First-principles data

compound, space group, case, experiment, functional, remark, result
Ca2LaRuO6, "R-3, No. 148", -, -, RPBE, not the ground state, net magnetic moment μ 0.30 μ_B/atom
MoSTe, "R3m, No. 160", under uniaxial strain of -1% in the [1-100] direction, -, rVV10, -, elastic strain energy 0.982 meV atom⁻¹; stress along the uniaxial loading direction (positive for tension) -1.441 GPa
CaLa4HgSe8, "I-4, No. 82", -, -, GGA-PBE, -, average electron effective mass 0.16 m0
Sb3Al2N2P3, R3m, at 2.5 GPa, -, GGA-PBE, -, average DOS within approximately ±0.2 eV of the Fermi level 0.284 states/eV per atom
ZnO, P42/mnm, "+3% biaxial strain in the (001) plane, other dimensions held", unstrained ZnO (P63mc): hole mass 0.59 m_e (overall value), r²SCAN, -, orientationally averaged effective hole mass (harmonic average) 0.515 m0; elastic strain energy 17.71 meV atom⁻¹; half-trace of the in-plane stress tensor (compression negative) 7.282 GPa
ordered Hf0.5Zr0.5S0.5Se1.5, "P3m1, No. 156", "(0001) biaxial strain, ε = +0.75%", -, PBE+D3(BJ), -, min. optical phonon freq. at Γ (imag. as negative) 26.90 cm^-1
CoCu3, "Cmmm, No. 65", -, -, revPBE, -, net magnetic moment μ 0.37 μ_B/atom
CoIr2NiSi4, Pm, -, -, DFT-LDA, -, average DOS within approximately ±0.2 eV of the Fermi level 0.306 states/eV per atom
hcp silver, "P63/mmc, No. 194", -, volume 17.81 Å³/atom (diffraction), SCC-DFTB (tight binding), -, volume per atom 19.3 Å³/atom
CdZn2OTe2, Cm, -, -, MACE-MPA-0 (machine-learned potential), without LO-TO splitting, highest Γ-point phonon frequency 438 cm^-1
Rh3Si2Se2, "R-3m, No. 166", -, -, SevenNet-l3i5 (machine-learned potential), -, formation enthalpy -0.30 eV/atom
arsenic triiodide, "R-3, No. 148", under uniaxial strain of +1.6% in the [1-100] direction, unstrained AsI3 (R-3): volume 40.19 Å³/atom (diffraction), r²SCAN+D3(BJ), -, volume per atom 39.1 Å³/atom
Li2PtH4, "I4/mmm, No. 139", -, -, WC, -, theoretical Eg (direct) 2.233 eV
ThZr2O6, P-31m, -, -, SevenNet-0 (machine-learned potential), -, formation enthalpy -3.47 eV/atom
TaWMo2Se8, "Pmm2, No. 25", sheared by +2.25% between the [100] and [001] axes, -, PBE+D3(BJ), -, theoretical E_gap 0.00 eV
olivine lithium iron phosphate, -, "(001) biaxial strain, ε = +1%", "unstrained LiFePO4 (orthorhombic olivine, Pnma): saturation moment per atom 0.6286 μB (single crystal, in a saturating field, 5 K, pulsed-field magnetization)", WC, -, net magnetic moment μ 0.57 μ_B/atom
HfZr, P-3m1, -, -, r²SCAN, -, average DOS within approximately ±0.2 eV of the Fermi level 0.736 states/eV per atom; average band velocity magnitude at EF 3.803 10⁵ m/s
ilmenite-type nickel titanate, -, "(0001) biaxial strain, ε = -1.2%", -, GGA-PBE, -, strain perpendicular to the (0001) plane 1.091 %
TlAlSb2, "P-4m2, No. 115", -, -, GGA-PBEsol, doubtful, GH 17.39 GPa; Hill-averaged Young's modulus 46.10 GPa; single-crystal elastic constant C11 60.96 GPa; single-crystal elastic constant C12 38.02 GPa; single-crystal elastic constant C13 34.22 GPa; single-crystal elastic constant C33 61.39 GPa
NbMoS4, "P-6m2, No. 187", "(0001) biaxial strain, ε = +3%", -, GFN1-xTB (tight binding), -, theoretical E_gap 0.00 eV
KEuPd5Cu5, Cmm2, -, -, r²SCAN, -, highest spin magnetic moment among all atomic sites 6.712 μB
bismuth-V, -, -, Bi (R-3m): volume 35.39 Å³/atom (diffraction), GGA-PBE, -, volume per atom 31.5 Å³/atom
Sc4SiOCl4, -, sheet, -, r²SCAN, -, average DOS within approximately ±0.2 eV of the Fermi level 0.299 states/eV per atom
Ga2AlN3, "P3m1, No. 156", under uniaxial strain of +1.2% in the [11-20] direction, "Ga2AlN3 (alloy, P63mc): band gap 4.09 eV (film, photoluminescence peak)", r²SCAN+D3(BJ)-ATM, -, theoretical E_gap 3.03 eV